With r2SCAN meta-GGA, we obtain for the neutral Sb vacancy in orthorhombic Pd4InSb (palladium indium antimonide) [Pnma] (Sb-rich conditions) a formation energy E_f of 2.02 eV.

Calculations on monoclinic In2V2O7 (indium vanadium oxide) [C2/m] with r2SCAN+U+rVV10 yield a bulk modulus B0 of 149 GPa.

Calculations on YMoN2 [P63/mmc] with r2SCAN meta-GGA yield a magnetization M of 0.00 μ_B/atom.

With r2SCAN+rVV10, we obtain for the (110) face of half-Heusler ThNiSn (spin-restricted) a specific surface energy of 1.68 J/m^2.

Calculations on KAgTeS3 [P21/c] with r2SCAN+rVV10 yield a V/N of 25.9 Å^3/atom.

With r2SCAN meta-GGA, we obtain for hexagonal Fe7Co intermetallic [P-6m2] a density of 7.78 g cm⁻³ and a cohesive energy Ec of 4.53 eV atom⁻¹.

With HSE06 hybrid DFT, we obtain for monoclinic As2 Ge3 P1 [C2/m] a theoretical bandgap energy of 0.99 eV.

Calculations on RbK3(TeO3)2 [P3] with r2SCAN+rVV10 yield a V/N of 20.1 Å^3/atom.

With the study of adsorption in HSE06 (starting from r2SCAN's structures), we obtain for the (010) surface of Ba3CaO4 [Amm2] an energy of fluorine adsorption with the Heyd–Scuseria–Ernzerhof (HSE06) functional of 0.09 eV.

With r2SCAN meta-GGA, we obtain for KAlSi3O8 [P-1] a modulus of rigidity of 31 GPa and a tensile modulus of 80 GPa. In the lab, it shows a shear modulus of 28.1 GPa (microcline, single crystal, 298 K). In the lab, KAlSi3O8 (orthoclase, C2/m) shows a Young's modulus of 63 GPa (natural mineral).

Calculations on a neutral O vacancy in Sr2Al6O11 [Pnnm] (O-rich) with r2SCAN meta-GGA yield a formation energy E_f of 6.42 eV.

Calculations on PtGeSe [Pca21] with r2SCAN meta-GGA yield a V/N of 18.6 Å^3/atom. As measured, PtGeSe (Pca21) has a volume of 18.24 Å³/atom (diffraction).

With r2SCAN+rVV10, we obtain for rhombohedral Mg4Pd5Sb4 (magnesium palladium antimonide) [R3m] a V/N of 19.4 Å^3/atom.

Calculations on hexagonal Zr2Al3C4 (zirconium aluminum carbide) [P63/mmc] with r2SCAN+rVV10 yield a density of 4.81 g cm⁻³, a formation energy with respect to competing phases of -8 meV/atom, a cohesive energy Ec of 6.63 eV atom⁻¹ and a total DOS at the Fermi energy of 0.10 per eV per atom. In the lab, Zr2Al3C4 (P63mc) shows a density of 4.73 g/cm³ (ceramic).

With HSE06 hybrid DFT, we obtain for Zn4InGaO7 [P63/mmc] a theoretical bandgap energy of 2.79 eV. Experimentally, Zn4InGaO7 (amorphous) has an optical gap of 2.85 eV (298 K, nominal target composition, film Zn content differs, Tauc plot).

Calculations on cubic Y3Mg3N (yttrium magnesium nitride) [Fd-3m] with r2SCAN meta-GGA yield a bulk modulus B0 of 64 GPa.